{"compound": "AuCuSn2", "space_group": "Pnnm", "method": "DFT (PBE)", "lattice constant a [Å]": 5.322, "lattice constant b [Å]": 7.405, "lattice constant c [Å]": 4.378, "density [g/cm³]": 9.586, "mean distance to the nearest neighbour [Å]": 2.717, "shortest distance between two atoms [Å]": 2.661}
{"compound": "(001) YTaO4 surface", "space_group": "P21", "system": "5.4 Å film", "method": "DFT (PBE)", "ionization energy [eV]": 3.57}
{"compound": "HfSiO4", "space_group": "I-4m2", "lab value": "HfSiO4 (I41/amd): volume = 10.73 Å³/atom (diffraction)", "method": "DFT (PBEsol)", "volume [Å³/atom]": 11.2}
{"compound": "SnCSi22", "space_group": "Amm2", "method": "DFT (PBEsol)", "remark": "doubtful: the gap is so narrow that the bands may be inverted", "mean electron effective mass [m_e]": 0.27}